DFT results

Crystal	Space group	Case	Method	Remark	Result	expt.
monoclinic CrRu2	#12	+1.2% biaxial strain in the (001) plane	r²SCAN	-	average volume per atom 13.1 Å³ per atom	-
tetragonal Ga2CS	#122	-	GGA-PBEsol	without LO-TO splitting	ω_max(Γ) 692 cm⁻¹	-
monoclinic Y3Ag4Al2	#12	-	LDA	-	formation enthalpy -0.42 eV per atom	-
YMn3Zn9	C2/m	-	GGA-PBEsol	not the ground state	density 7.313 g/cm³; nearest-neighbor distance averaged over all atoms 2.578 Å; cell parameter a 5.079 Å; b 12.31 Å; c-axis length 6.571 Å; conventional-cell β 111.5 degrees	-
Ca3GeO5	P-43m	-1.5% biaxial strain in the (001) plane	vdW-DF2	-	average volume per atom 15.2 Å³ per atom	-
hexagonal vanadium digermanide	#180	-	r²SCAN	-	near-Fermi-level density of states (DOS, window half-width ≈ 0.2 eV) 0.595 states/eV per atom; Voigt–Reuss–Hill shear modulus 114.4 GPa; VRH Young's modulus 272.7 GPa; C11 280.7 GPa; C12 62.46 GPa; C13 70.81 GPa	-
monoclinic Lu2SSe2	#5	-	SevenNet-l3i5 (machine-learned potential)	-	average volume per atom 26.6 Å³ per atom	-
rhombohedral Ta7Cu6	#166	-	rSCAN	-	near-Fermi-level density of states (DOS, window half-width ≈ 0.4 eV) 0.729 states/eV per atom	-
monoclinic Mn3NiAl4	#12	-	SCAN+rVV10	doubtful: it includes the strain energy of another functional's geometry	formation enthalpy -0.43 eV per atom	-
rhombohedral Ti2Ni3Cu3	#155	-	LDA	doubtful: it includes the strain energy of another functional's geometry	formation enthalpy -0.29 eV per atom	-
yavapaiite-type SrGeP2O8	#12	-	HSE06	-	calculated band gap 6.48 eV	-
tetragonal NbIrGe	#111	-	r²SCAN	-	average volume per atom 18.3 Å³ per atom	NbIrGe (Pnma): volume = 15.52 Å³/atom (diffraction)
hexagonal Hf5Al4	#193	-	HSE06	-	average volume per atom 19.3 Å³ per atom	-
BaMgSn2O6	R3	-	MACE-MPA-0 (machine-learned potential)	-	minimum optical phonon frequency ω_min at the Γ point (imaginary modes negative) 115.2 cm⁻¹	-
tetragonal BaRu2BiP	#107	-	rSCAN	-	calculated band gap 0.00 eV	-
trigonal Ni5Co2SiGe3	#156	+3.6% shear strain between [1-100] and [11-20]	r²SCAN	-	near-Fermi-level density of states (DOS, window half-width ≈ 0.4 eV) 0.640 states/eV per atom; E_strain 2.978 meV/atom; τ_shear 2.246 GPa	-
Ti2AuAl	I4/mmm	-	MACE-MPA-0 (machine-learned potential)	-	average volume per atom 16.3 Å³ per atom	-
orthorhombic BaGa2B2O7	#63	-	HSE06	-	distance from Ba to its farthest first-shell neighbor 2.745 Å	-
Hf4PtPd	P4/mmm	+1.5% biaxial strain in the (001) plane	GGA-PBEsol	-	average volume per atom 18.9 Å³ per atom	-
orthorhombic Mo3Pt5	#55	-	BEEF-vdW	-	formation enthalpy -0.19 eV per atom	-
trigonal W3TiS7Te	#156	-	r²SCAN+D3(BJ)	-	formation enthalpy -0.94 eV per atom	-
tetragonal Fe3Pt2Pd5	#123	-	SevenNet-l3i5 (machine-learned potential)	-	minimum optical phonon frequency ω_min at the Γ point (imaginary modes negative) -82.66 cm⁻¹	-
monoclinic VPtS3Se	#6	-	rev-vdW-DF2	-	magnetic moment 0.16 μ_B/atom	-
orthorhombic ordered Ba0.5Sr0.5NiZnGe2	#21	-	r²SCAN	-	average volume per atom 19.4 Å³ per atom	-
rock-salt TaC	Fm-3m	-	GGA-PBEsol	-	bulk modulus K 346 GPa	bulk modulus = 330 GPa
monoclinic MgGa	#12	+0.8% uniaxial strain along [001]	GGA-PBEsol	-	near-Fermi-level density of states (DOS, window half-width ≈ 0.2 eV) 0.381 states/eV per atom; ⟨v_F⟩ 10.72 10⁵ m/s; stress along the uniaxial loading direction (positive for tension) 0.632 GPa	-
triclinic C9H9ClN2O2	#2	+2.4% biaxial strain in the (001) plane	r²SCAN+D3(BJ)	-	distance from Cl to its farthest first-shell neighbor 1.748 Å; lattice strain Δd/d_0 of the (001) planes -2.348 %	-
orthorhombic CoAg5	#65	-	r²SCAN+rVV10	not the ground state; doubtful: it includes the strain energy of another functional's geometry	formation enthalpy 0.18 eV per atom	-
B11 TiAu	-	+2% biaxial strain in the (001) plane, other dimensions held	r²SCAN	-	nearest-neighbor distance averaged over all atoms 2.756 Å; minimum first-shell coordination distance d_min of Ti 2.756 Å; distance from Ti to its farthest first-shell neighbor 3.394 Å	-
TiRuNi3Al3	Amm2	-0.8% uniaxial strain along [100]	SevenNet-l3i5 (machine-learned potential)	-	E_strain 0.343 meV/atom; stress along the uniaxial loading direction (positive for tension) -0.987 GPa	-
orthorhombic potassium sulfhydrate	#26	-	HSE06	-	calculated lowest direct band-gap energy E_dir 4.142 eV	-
trigonal CsKRhF6	#156	+3% shear strain between [0001] and [1-100]	r²SCAN	-	magnetic moment 0.11 μ_B/atom	-